Computed values

| compound | space group | theory | remark | result | expt. |
|---|---|---|---|---|---|
| CuAu-ordered Ga2AsP | P-4m2 | HSE06 | - | ε∞ 9.75; refractive index (RI) 3.12; optical anisotropy Δn 0.004; R (below Eg) 0.265; electronic polarizability 15.3 Å³ per formula unit | - |
| HgP2 | R3m | r2SCAN and r2SCAN+rVV10 | - | ε∞ 16.8; ε_ion 0.93; refractive index (RI) 4.10; optical anisotropy Δn 1.108; R (below Eg) 0.369; electronic polarizability 13.7 Å³ per formula unit | - |
| Ca3Sn2O7 | Cmcm | r2SCAN | has imaginary modes | ε∞ 3.73; refractive index (RI) 1.93; optical anisotropy Δn 0.031; R (below Eg) 0.101; electronic polarizability 17.9 Å³ per formula unit; largest ωLO among the polar modes 768 1/cm | - |
| Ba8Bi4O17 | Cm | HSE06 | - | ε∞ 4.57; refractive index (RI) 2.14; optical anisotropy Δn 0.078; R (below Eg) 0.132; electronic polarizability 67.9 Å³ per formula unit | - |
| Ba3In2O5Cl2 | I4/mmm | r2SCAN | - | ε∞ 3.85; ε_ion 20.4; refractive index (RI) 1.96; optical anisotropy Δn 0.055; R (below Eg) 0.106; electronic polarizability 26.5 Å³ per formula unit | - |
| LiMg2RuH7 | P6_3/mmc | HSE06 | - | ε∞ 3.88; refractive index (RI) 1.97; optical anisotropy Δn 0.161; R (below Eg) 0.106; electronic polarizability 11.7 Å³ per formula unit | - |
| SrErCuS3 | Cmcm | HSE06 | - | ε∞ 5.63; refractive index (RI) 2.37; optical anisotropy Δn 0.147; R (below Eg) 0.166; electronic polarizability 18.6 Å³ per formula unit | - |
| Tl3V5O14 | P31m | HSE06 | - | ε∞ 4.52; refractive index (RI) 2.13; optical anisotropy Δn 0.268; R (below Eg) 0.130; electronic polarizability 43.6 Å³ per formula unit | - |
| LaMnGeO5 | P-1 | HSE06 | - | ε∞ 4.10; refractive index (RI) 2.02; optical anisotropy Δn 0.184; R (below Eg) 0.115; electronic polarizability 12.4 Å³ per formula unit | - |
| MoSb4O12 | I4/mmm | HSE06 | - | ε∞ 4.20; refractive index (RI) 2.05; optical anisotropy Δn 0.131; R (below Eg) 0.118; electronic polarizability 26.3 Å³ per formula unit | - |
| CsCuNpS3 | Cmcm | HSE06 | - | ε∞ 5.47; refractive index (RI) 2.34; optical anisotropy Δn 0.515; R (below Eg) 0.161; electronic polarizability 22.2 Å³ per formula unit | - |
| 2H-MoSe2 | - | HSE06 | - | ε∞ 12.5; refractive index (RI) 3.53; optical anisotropy Δn 1.463; R (below Eg) 0.312; electronic polarizability 11.9 Å³ per formula unit | electronic permittivity 17.1 (2H, in the basal plane, infrared reflectivity), refractive index 3.26 (2H, at 400 nm, Kramers-Kronig reflectivity), size of the birefringence 1.44 (layered, uniaxial, at 1550 nm, optically negative, spectroscopic ellipsometry) |
| alpha-PtO2 | P-3m1 | r2SCAN and r2SCAN+rVV10 | - | ε∞ 7.96; ε_ion 2.35; refractive index (RI) 2.82; optical anisotropy Δn 1.227; R (below Eg) 0.227; electronic polarizability 5.67 Å³ per formula unit | - |
| Ba2MgHfS5 | Cmc2_1 | r2SCAN and r2SCAN+rVV10 | - | ε∞ 5.41; ε_ion 19.0; refractive index (RI) 2.33; optical anisotropy Δn 0.209; R (below Eg) 0.159; electronic polarizability 32.2 Å³ per formula unit | - |
| hydrohalite (NaCl·2H2O) | - | r2SCAN and r2SCAN+rVV10 | - | ε∞ 2.21; ε_ion 2.38; refractive index (RI) 1.49; optical anisotropy Δn 0.013; R (below Eg) 0.038; electronic polarizability 6.29 Å³ per formula unit | - |
| wolframite-type GaNbO4 | - | r2SCAN | - | ε∞ 5.02; ε_ion 19.9; refractive index (RI) 2.24; optical anisotropy Δn 0.145; R (below Eg) 0.147; electronic polarizability 8.70 Å³ per formula unit | - |
| Sr2Bi2O5 | P2_1/c | HSE06 | - | ε∞ 4.47; refractive index (RI) 2.12; optical anisotropy Δn 0.249; R (below Eg) 0.128; electronic polarizability 19.8 Å³ per formula unit | - |
| VP2O7 | Fdd2 | r2SCAN+U and HSE06 | - | ε∞ 2.69; ε_ion 2.41; refractive index (RI) 1.64; optical anisotropy Δn 0.018; R (below Eg) 0.059; electronic polarizability 11.0 Å³ per formula unit | - |
| TlHgAsS3 | Cmce | HSE06 | - | ε∞ 7.03; refractive index (RI) 2.65; optical anisotropy Δn 0.085; R (below Eg) 0.204; electronic polarizability 24.0 Å³ per formula unit | - |
| Cu2WSe4 | P-42m | r2SCAN and r2SCAN+rVV10 | - | ε∞ 6.64; ε_ion 0.38; refractive index (RI) 2.58; optical anisotropy Δn 0.411; R (below Eg) 0.194; electronic polarizability 26.1 Å³ per formula unit | - |
| Ca3SiO4Cl2 | P2_1/c | r2SCAN | - | ε∞ 2.85; ε_ion 5.38; refractive index (RI) 1.69; optical anisotropy Δn 0.026; R (below Eg) 0.066; electronic polarizability 15.7 Å³ per formula unit | - |
| metanatrolite (Na2Al2Si3O10) | C2 | r2SCAN | - | ε∞ 2.39; ε_ion 5.17; refractive index (RI) 1.55; optical anisotropy Δn 0.010; R (below Eg) 0.046; electronic polarizability 16.1 Å³ per formula unit | - |
| Ba4Mn3HfO12 | R-3m | r2SCAN+U and HSE06 | - | ε∞ 4.84; ε_ion 16.7; refractive index (RI) 2.20; optical anisotropy Δn 0.210; R (below Eg) 0.141; electronic polarizability 35.8 Å³ per formula unit | - |
| CdAlAsSe | R3m | r2SCAN and r2SCAN+rVV10 | - | ε∞ 7.42; ε_ion 2.76; refractive index (RI) 2.72; optical anisotropy Δn 0.078; R (below Eg) 0.214; electronic polarizability 16.3 Å³ per formula unit | - |